Calculated properties

Q: What does r²SCAN+D3(BJ) give for anti-CdCl2-type Cs₂O (biaxial ε∥ = +2.4%, (0001) plane)?
A: The E_strain is 2.844 meV per atom and the mean in-plane normal stress in the tension-positive convention is 0.552 GPa.

Task: estimate the MACE-MPA-0 (machine-learned potential) result for Ti₂CuAl in P4/mmm.
Answer: elastic constant C44 100.6 GPa, VRH Poisson's ratio 0.308, polycrystalline P-wave velocity 6.031 km/s, polycrystalline shear wave velocity 3.174 km/s and θD from elastic constants 427.2 K

Q: What does LDA give for Cs2ZrI6 in Fm-3m (-1.6% biaxial strain in the (001) plane)?
A: The calculated direct band gap is 1.368 eV.

Q: What does GLLB-SC give for InGaSe2 in P-6m2 (+1.6% biaxial strain in the (0001) plane, other dimensions held)?
A: The hole effective mass mh* harmonically averaged over directions is 0.286 m_e.

Task: estimate the PBE result for a two-dimensional structure of GeSSe (remark: doubtful).
Answer: electron affinity (EA) 5.90 eV

Q: What does PBE give for LuNbO₄ in P4̄m2 (pressurized to 4 GPa)?
A: The calculated direct band gap is 1.959 eV.

Q: What does PET-MAD-S 1.6 (machine-learned potential) give for In₂NP in R3m?
A: The volume per atom is 20.3 Å³/atom.

Task: estimate the r2SCAN result for Al in Fm-3m.
Answer: volume per atom 15.8 Å³/atom
In experiments on Al (Fm-3m), the volume is 16.41 Å³/atom (diffraction).

Task: estimate the PBEsol result for SrZr₃O₆ in P4/mmm.
Answer: DOS at the Fermi level 0.575 states/eV per atom

Task: estimate the PBEsol result for MgGeN₂ in P3m1.
Answer: volume per atom 12.0 Å³/atom

Task: estimate the PBEsol result for Pt2Pd2GeSi3 in Pm (at 15 GPa).
Answer: average DOS within approximately ±0.2 eV of the Fermi level 0.225 states/eV per atom

Q: What does SCAN give for MgPbZn2Te4 in P-4m2?
A: The me* is 0.25 m_e.

Task: estimate the PBEsol result for Sc2GeSiO7 in Cm.
Answer: me* 2.21 m_e

Q: What does AM05 give for BiAlO₃ in R3m (+1.5% strain along the [112̄0] axis, no transverse cell relaxation)?
A: The hole effective mass mh* harmonically averaged over directions is 1.380 m_e.

Task: estimate the PBEsol result for Ge₉Si₅ in R3m (biaxial ε∥ = +0.8%, (0001) plane).
Answer: volume per atom 22.0 Å³/atom

Q: What does MACE-MPA-0 (machine-learned potential) give for a two-dimensional structure of ZrNbSe₂Te₂?
A: The heat of formation is -0.86 eV per atom.

Q: What does PBE give for CuAu-I ordered In₀.₅Ga₀.₅As in P4̄m2?
A: The volume per atom is 26.6 Å³/atom.

Q: What does HSE06@PBE give for CaRh₂O₄ in Fd3̄m (shear strain of +4.5% between the [001] and [110] directions)?
A: The calculated VBM–CBM gap is 2.82 eV.

Q: What does r2SCAN give for SrPbF₄ in P4/mmm?
A: The calculated VBM–CBM gap is 4.74 eV.

Q: What does r2SCAN give for HfNb₂CN₂ in P3m1?
A: The volume per atom is 11.2 Å³/atom.

Task: estimate the PBE result for Cu2TaNbO6 in R3.
Answer: heat of formation -1.97 eV per atom

Q: What does MACE-MPA-0 (machine-learned potential) give for NbMoN2 in P4/mmm?
A: The elastic constant C11 is 341.5 GPa, the elastic constant C12 is 399.5 GPa, the elastic constant C13 is 160.5 GPa, the elastic constant C33 is 460.3 GPa and the elastic constant C44 is -30.28 GPa.

Q: What does PET-OMat-S (machine-learned potential) give for HfCoPtSi₂ in Cmme (remark: without LO-TO splitting)?
A: The ω_max(Γ) is 541 cm^-1.

Q: What does PBEsol give for InGaSb2 in Cm?
A: The ρ_calc is 5.650 g/cm^3, the mean nearest-neighbor separation is 2.689 angstrom, the a-axis length is 7.707 angstrom, the unit cell dimension b is 13.36 angstrom, the c is 7.330 angstrom and the conventional unit cell angle β is 90.00 degrees.

Q: What does r2SCAN give for pyrite-type OsSe₂ (biaxial ε∥ = -2.4%, (001) plane)?
A: The average DOS within approximately ±0.4 eV of the Fermi level is 0.060 states/eV per atom.

Task: estimate the GLLB-SC result for rhombohedral Al₄C₃ in R3̄m (biaxial ε∥ = -1.6%, (0001) plane).
Answer: calculated VBM–CBM gap 2.64 eV
In experiments on unstrained Al4C3 (R-3m), the band gap is 2.3 eV (single crystal, optical absorption).

Q: What does PBEsol give for ordered Ge₀.₇₅Si₀.₂₅ in P3m1 (remark: without LO-TO splitting)?
A: The ω_max(Γ) is 389 cm^-1.

Q: What does LDA give for Sc2InN3 in C2/m (+1.6% biaxial strain in the (001) plane, other dimensions held)?
A: The mean nearest-neighbor separation is 2.216 angstrom, the minimum first-shell distance around Sc is 2.161 angstrom and the distance from Sc to its farthest first-shell neighbor is 2.278 angstrom.

Task: estimate the SevenNet-0 (machine-learned potential) result for ScTaO₄ in P4̄m2 (remark: without LO-TO splitting).
Answer: ω_max(Γ) 668 cm^-1

Q: What does PW91 give for Ru₃CoAl₆ in P3m1 (+1% [11̄00] uniaxial strain)?
A: The average DOS within approximately ±0.2 eV of the Fermi level is 0.508 states/eV per atom.

Task: estimate the optB88-vdW result for TiMoTe4 in P-6m2 (at 6 GPa).
Answer: DOS at the Fermi level 0.297 states/eV per atom

Task: estimate the r2SCAN result for YCoS₃ in Pm3̄m.
Answer: average DOS within approximately ±0.2 eV of the Fermi level 0.864 states/eV per atom